Calculated properties

We ran DFT (PBEsol) on In4As3Sb in P3m1 (remark: without LO-TO splitting) and found that its highest optical phonon frequency at Γ is 213 cm⁻¹.
When Nb3In in Pm-3n is calculated with r2SCAN+SOC, the N(E) within ~0.2 eV of EF is 1.473 states/eV per atom.
We ran DFT (r2SCAN) on Al3CuPt in P3m1 and found that its formation energy per atom is -0.66 eV atom⁻¹.
We ran DFT (PBEsol) on B2 ZnY in Pm-3m (-1.5% strain applied along the [001] axis) and found that its average volume per atom is 21.7 Å³ per atom. Experimentally, unstrained ZnY (Pm-3m) has a volume of 22.56 Å³/atom (diffraction).
We ran DFT-LDA on AlNb in I41/amd and found that its N(E) within ~0.2 eV of EF is 0.527 states/eV per atom and its avg. Fermi velocity vF is 4.366 10⁵ m/s.
We ran DFT (r2SCAN) on rocksalt SnSb and found that its N(E) within ~0.2 eV of EF is 0.380 states/eV per atom and its avg. Fermi velocity vF is 14.55 10⁵ m/s.
We ran DFT-LDA on Al2PSb in P-4m2 (+1.2% strain applied along the [110] axis) and found that its average volume per atom is 24.0 Å³ per atom.
When Os2RuTi3 in P-3m1 is calculated with optB88-vdW, the average volume per atom is 14.8 Å³ per atom.
When frankdicksonite (BaF2) is calculated with DFT-LDA, the Poisson's ratio νH in the Hill approximation is 0.332, the polycrystalline P-wave velocity is 4.560 km s⁻¹, the polycrystalline transverse sound velocity is 2.286 km s⁻¹ and the ΘD (elastic) is 289.2 K. In the lab, it shows a Poisson's ratio of 0.31 (fluorite), a longitudinal speed of sound of 4.35 km/s (fluorite, polycrystal), a transverse speed of sound of 2.284 km/s (fluorite, 298 K, Hill average, pulse superposition) and a Debye temperature of 282 K (from elastic constants, ultrasonic elastic constants at low temperature).
We ran DFT (r2SCAN) on AlB2-type VB2 and found that its ΘD (elastic) is 1166 K. As measured, it has a Debye temperature of 693 K (calorimetric, low temperature, acoustic modes only convention, low-temperature heat capacity).
We ran PBEsol+D3 on NaCl and found that its average volume per atom is 21.8 Å³ per atom. In the lab, it shows a volume of 22.42 Å³/atom (295 K, diffraction).
When wurtzite ZnSe is calculated with WC, the calculated electronic band gap is 1.18 eV. Experimentally, it has a band gap of 2.8 eV (wurtzite, 300 K, direct).
We ran DFT (PBEsol) on fluorite-type Sn2Pt and found that its N(E) within ~0.2 eV of EF is 0.338 states/eV per atom, its avg. Fermi velocity vF is 9.043 10⁵ m/s, its Hill shear modulus is 27.15 GPa, its VRH-averaged elastic modulus E is 75.15 GPa, its stiffness matrix element C11 is 151.8 GPa and its stiffness matrix element C12 is 85.64 GPa.
When RhNaRb2F6 in Fm-3m (in the K2NaRhF6 lattice) is calculated with DFT-LDA, the hole effective mass mh* harmonically averaged over directions is 6.162 m_e.
When AuScGe in F-43m is calculated with DFT (r2SCAN), the calculated minimum direct energy gap is 1.016 eV.
When rock-salt TaC in Fm-3m (+0.5% biaxial strain in the (001) plane) is calculated with SevenNet-l3i5 (machine-learned potential), the average volume per atom is 11.3 Å³ per atom. Experimentally, unstrained TaC (Fm-3m) has a volume of 11.04 Å³/atom (diffraction).